Computed values

Compound, Space group, Case, Method, Remark, Result, expt.
AgCuHfMgTe4, I-4, -, DFT (r2SCAN), -, formation energy -0.55 eV/atom, -
iron copper phosphide FeCuP, P4/nmm, -, hybrid DFT (HSE06), -, elastic constant C33 321.6 GPa; elastic constant C44 45.29 GPa; Poisson's ratio (Hill average) 0.318, -
In3AlTe6, R3, -, DFT (r2SCAN), without LO-TO splitting, highest zone-center phonon 220 cm-1, -
BiF2S2Sb, Pmn2_1, -, SevenNet-l3i5+D3(BJ) (machine-learned potential), without LO-TO splitting, highest zone-center phonon 342 cm-1, -
Li-Hf-Pt-Ga compound LiHfPtGa, F-43m, -, DFT (r2SCAN), doubtful: two programs disagree under PBEsol, electron effective mass 1.73 m_e, -
Mg-Gd-Sc-Pt compound MgGdSc2Pt2, C2/m, -, DFT-PBEsol, -, volume 20.0 Å³/atom, -
lutetium gallium oxide LuGaO3, R32, -, r2SCAN+D3(BJ)-ATM, -, static dielectric constant 16.4, -
B4GaP4Sb, I-4, -, DFT (r2SCAN), -, volume 14.3 Å³/atom, -
AsAu2CuTe4, I-42m, -, hybrid DFT (HSE06), -, formation energy -0.02 eV/atom, -
PbSe2Te2Zn3, R3m, -, DFT-PBEsol, -, electron effective mass 0.47 m_e, -
niobium vanadium fluoride NbVF6, I4/mmm, under biaxial strain of +3% in the (001) plane, DFT-PBEsol, -, lattice constant a 5.812 Å; lattice constant c 7.883 Å; density 3.216 g/cm³; mean distance to the nearest neighbour 2.008 Å; shortest distance from F to its first shell of neighbours 1.968 Å; longest distance from F to its first shell of neighbours 2.063 Å, -
S2TeZn3, I-4m2, -, PET-OMat-S (machine-learned potential), -, lowest optical phonon at the zone centre (negative if imaginary) 55.43 cm⁻¹, -
scandium silicide Sc3Si, P6_3/mmc, -, r2SCAN+rVV10, -, calculated band gap 0.00 eV, -
Ag-Al compound AgAl4, R-3m, -, HISS, -, volume 16.4 Å³/atom, -
Ba3Se2Te, P-3m1, -, DFT (LDA), -, elastic Debye temperature 206.3 K, -
scandium aluminum nitride Sc2AlN3, Immm, +3.6% axial strain in the [010] direction, hybrid DFT (HSE06), -, calculated band gap 1.61 eV, -
In2AlGaSe4, P1, -, DFT-PBEsol, -, lowest optical phonon at the zone centre (negative if imaginary) 35.38 cm⁻¹, -
lithium thorium lead selenide Li2ThPbSe4, P2/m, -, r2SCAN+SOC, -, electron effective mass 0.85 m_e, -
AlAsGaN, Pmn2_1, -, optB88-vdW, doubtful: it includes the strain energy of another functional's geometry, formation energy -0.63 eV/atom, -
BiGeO5Sb, Cm, +0.8% axial strain in the [001] direction, DFT-PBEsol, -, volume 14.4 Å³/atom, -
ordered PdIn0.5Ga0.5, P4/mmm, -, optB88-vdW, -, formation energy -0.47 eV/atom, -
Y-Nb-Ni compound YNb2Ni2, I4/mmm, -, MACE-MPA-0 (machine-learned potential), -, elastic constant C11 119.5 GPa; elastic constant C12 132.1 GPa; elastic constant C13 108.9 GPa; elastic constant C33 177.6 GPa; elastic constant C44 39.74 GPa, -
CLaMo2Si2, P4/mmm, +2.4% axial strain in the [110] direction, hybrid DFT (HSE06), -, volume 16.3 Å³/atom, -
ordered Hf2Te0.5S0.5, Amm2, -, SevenNet-l3i5 (machine-learned potential), -, highest zone-centre vibration of the computed cell 315.8 cm⁻¹, -
Nb-Sn compound Nb2Sn, Cmmm, -, optB88-vdW, -, bulk modulus 144 GPa, -
ordered AlP0.4As0.6, I-4m2, -, DFT (LDA), doubtful, electron effective mass 0.32 m_e, -
epsilon-indium monoselenide, -, -, rev-vdW-DF2, -, lowest optical phonon at the zone centre (negative if imaginary) 13.67 cm⁻¹; mean lattice thermal conductivity at 300 K 6.373 W/(m K); lattice thermal conductivity across the c axis at 300 K 8.926 W/(m K); mean lattice thermal conductivity at 300 K with a single isotope of each element 6.487 W/(m K), "InSe (R3m): thermal conductivity = 8.5 W/(m K) (in the basal plane, 295 K, beam-offset time-domain thermoreflectance); InSe (γ, R3m): thermal conductivity = 8.5 W/(m K) (in the basal plane)"
Lu4S2TeSeH4, C2/m, -, PET-OMAD-S (machine-learned potential), -, shear modulus (Hill average) 49.02 GPa; Young's modulus (Hill average) 122.9 GPa; Poisson's ratio (Hill average) 0.253; longitudinal speed of sound in a polycrystal 4.066 km/s; transverse speed of sound in a polycrystal 2.336 km/s; elastic Debye temperature 313.1 K, -
Cs4Pt2S2TeSe, Cm, -, GW (G₀W₀@r2SCAN), -, calculated band gap 2.37 eV, -
HfZrTa2Ge2, I4mm, -0.5% uniaxial strain along [110], DFT (r2SCAN), -, lattice constant a 3.854 Å; lattice constant c 14.83 Å; density 11.71 g/cm³; mean distance to the nearest neighbour 2.761 Å; shortest distance from Ge to its first shell of neighbours 2.773 Å; longest distance from Ge to its first shell of neighbours 2.803 Å, -
barium lead lutetium oxide BaPbLu4O8, Amm2, under biaxial strain of -1.5% in the (001) plane, DFT (r2SCAN), -, volume 14.5 Å³/atom, -
Mo-Pd-Au compound MoPd2Au2, P-3m1, -, rev-vdW-DF2, -, volume 16.1 Å³/atom, -